DFT results

Q: What does r²SCAN give for Pt3W in P6_3/mmc?
A: The electron-phonon resistivity at 300 K is 23.2 μΩ·cm.

Q: What does SCAN+rVV10 give for GaCuMg in I4mm?
A: The N(E) within ~0.2 eV of E_F is 0.278 states/eV per atom and the Fermi-surface average of v_F is 10.57 10⁵ m/s.

Q: What does LDA give for rock-salt lead selenide?
A: The cell volume per atom is 27.5 Å³/atom.
Measurements on it find a volume of 28.71 Å³/atom (diffraction).

Task: estimate the MACE-MPA-0+D3(BJ) (machine-learned potential) result for Al2Mg2S3Te2 in P-3m1 (-1.6% (0001) biaxial strain).
Answer: total energy per atom referenced to zero strain 4.512 meV/atom and average in-plane stress (tensile positive) -1.962 GPa

Q: What does r²SCAN give for RuLaNaH6 in F-43m?
A: The static dielectric constant ε_0 is 11.9.

Q: What does r²SCAN give for Sr2AsI in R-3m (+3% uniaxial deformation along [1-100])?
A: The total energy per atom referenced to zero strain is 5.080 meV/atom and the applied uniaxial stress (σ > 0 for tension) is 1.506 GPa.

Task: estimate the PET-OMAD-S (machine-learned potential) result for AgAu5 in Cmmm (+1% uniaxial deformation along [010]).
Answer: cell volume per atom 16.9 Å³/atom

Q: What does HSE06 give for PtMn4Ta in F-43m?
A: The N(E) within ~0.2 eV of E_F is 0.524 states/eV per atom.

Q: What does PET-MAD-S 1.6 (machine-learned potential) give for HfSiO4 (hafnium silicate) in I4_1/amd (-1% uniaxial deformation along [110])?
A: The cell volume per atom is 10.8 Å³/atom.
In experiments on unstrained HfSiO4 (I41/amd), the volume is 10.73 Å³/atom (diffraction).

Q: What does PET-OMat-S (machine-learned potential) give for SnAgY2 in Fm-3m?
A: The polycrystalline P-wave velocity is 3.657 km s⁻¹, the polycrystalline shear wave velocity is 1.712 km s⁻¹ and the Debye characteristic temperature from elastic data is 195.6 K.

Task: estimate the r2SCAN+SOC result for SrC6 in R-3m.
Answer: E_form -0.18 eV per atom

Q: What does r²SCAN give for Ga3ZnSr2 in Pmm2?
A: The calculated density is 4.845 g/cm^3, the average nearest-neighbor distance is 2.813 Å, the unit-cell parameter a is 4.321 Å, the lattice parameter b is 4.735 Å, the unit-cell parameter c is 7.534 Å and the average of the 3 shortest interatomic distances from the Zn site is 2.504 Å.

Q: What does HSE06 give for Cu4WHf in F-43m (remark: doubtful)?
A: The cell volume per atom is 14.1 Å³/atom.

Q: What does EAM (force field) give for CuNiZr4 in I422?
A: The lowest optical phonon frequency at Γ (imaginary shown as negative) is 94.05 cm^-1.

Q: What does HSE06 give for α-germanium nitride (+2.4% (11-20) biaxial strain)?
A: The calculated smallest valence-to-conduction band gap at the same k-point is 3.558 eV.

Task: estimate the BEEF-vdW result for Sn2AuSb in R3m (remark: doubtful: it includes the strain energy of another functional's geometry).
Answer: E_form 0.01 eV per atom

Q: What does PET-OMat-S (machine-learned potential) give for Au4Ag3 in I4/mmm?
A: The lowest optical phonon frequency at Γ (imaginary shown as negative) is 30.72 cm^-1.

Q: What does HSE06 give for MgCuPdAu in Pmmm?
A: The calculated energy band gap is 0.00 eV.

Q: What does r²SCAN give for PtAg in P4/nmm (remark: without LO-TO splitting)?
A: The ω_max(Γ) is 179 cm^-1.

Task: estimate the HSE06+D3(BJ) result for InPS3 in C2/m (remark: without LO-TO splitting).
Answer: ω_max(Γ) 460 cm^-1

Task: estimate the PBEsol result for Nb2PtAl3 in Cmmm (+1% biaxial strain in the (001) plane).
Answer: cell volume per atom 15.8 Å³/atom

Task: estimate the SOGGA11 result for Ni2LaAsN in Cmcm (remark: doubtful: the cell isn't fully relaxed).
Answer: N(E) within ~0.4 eV of E_F 0.733 states/eV per atom

Task: estimate the PBEsol result for Li2Na2ZrS3Se in P1 (remark: doubtful: it relaxed to a cell whose proportions differ from the given one's by over 8%).
Answer: bulk modulus K 11 GPa

Q: What does CHGNet 0.3.0 (machine-learned potential) give for PbVO2 in R-3m?
A: The lowest optical phonon frequency at Γ (imaginary shown as negative) is -46.80 cm^-1.

Q: What does HSE06 give for NbAlPb2O6 in Fm-3m?
A: The calculated smallest valence-to-conduction band gap at the same k-point is 3.739 eV.

Task: estimate the HSE06 result for GaTi2N in R-3m (at 20 GPa).
Answer: lowest optical phonon frequency at Γ (imaginary shown as negative) 160.3 cm^-1

Task: estimate the MVS result for CaKSb in P4/nmm.
Answer: absorption edge at α = 10 μm⁻¹ 2.857 eV, power reflection coefficient at 589 nm 20.11 %, refractive index n (λ = 589 nm) 2.626, extinction coefficient k at 589 nm 0.000, refractive index n (λ = 193 nm) 0.881 and extinction coefficient k at 193 nm 1.236

Task: estimate the GLLB-SC result for Ca2CN2I2 in C2/m.
Answer: calculated energy band gap 6.67 eV

Q: What does r2SCAN+SOC give for GaLa2Si2 in P4/mbm?
A: The cell volume per atom is 24.5 Å³/atom.

Task: estimate the LDA+U result for Ni3PtO6 in R3 (+1% (0001) biaxial strain).
Answer: maximum atom-resolved spin moment 1.635 Bohr magnetons

Q: What does r2SCAN+D3(BJ) give for 1T-ZrTe2 in P-3m1 (+2% uniaxial strain along [11-20])?
A: The N(E) within ~0.2 eV of E_F is 0.198 states/eV per atom, the Fermi-surface average of v_F is 3.710 10⁵ m/s, the total energy per atom referenced to zero strain is 2.560 meV/atom and the applied uniaxial stress (σ > 0 for tension) is 1.346 GPa.

Task: estimate the HSE06 result for HfSnSe2Te2 in P-3m1 (remark: doubtful: it includes the strain energy of another functional's geometry).
Answer: E_form -0.78 eV per atom